barium zincate (P3121), -2.4% (10-10) biaxial strain | optB88-vdW | calculated band-gap energy 2.58 eV
AmOCl (P4/nmm), +2.25% uniaxial strain along [110] | PBEsol+SOC (remark: doubtful) | calculated band-gap energy 0.00 eV
WMoO6 (P3m1), P3m1 order with 33% unlike pairs | HSE06 | calculated band-gap energy 3.06 eV
lithium oxide (Pnma) | PBEsol | calculated band-gap energy 5.67 eV [measured: Li2O (Fm-3m): band gap = 8.0 eV]
HgZnSSe (P63mc) | r2SCAN | calculated band-gap energy 0.62 eV
Ga4N2PSb (Amm2) | HSE06 | calculated band-gap energy 0.00 eV
Sn4S5Te3 (P3m1) | r2SCAN+rVV10 | calculated band-gap energy 0.00 eV
FMnN (Pmn21) | r2SCAN (remark: doubtful) | calculated band-gap energy 0.41 eV
In5PdY3 (P-62m) | HSE06 | calculated band-gap energy 0.00 eV
LuOPZn (R-3m), +2.4% [0001] uniaxial strain, lateral dimensions fixed | HSE06 | calculated band-gap energy 1.62 eV
AlGaN4Sc2 (Pm), external pressure of 5 GPa | HSE06 | calculated band-gap energy 2.83 eV
GaNi6Ti (P4/mmm), +3.6% [100]/[001] shear strain | HSE06 | calculated band-gap energy 0.00 eV
InSbTe2 (C2/m) | sX-LDA | calculated band-gap energy 0.48 eV
Mg2LaNbO6 (C2/m) | evGW@r2SCAN | calculated band-gap energy 5.19 eV
BaAuSn3 (I4mm), -2% biaxial strain in the (001) plane | HSE06 | calculated band-gap energy 0.00 eV
CaCoH6Na (F-43m) | HSE06 | calculated band-gap energy 4.48 eV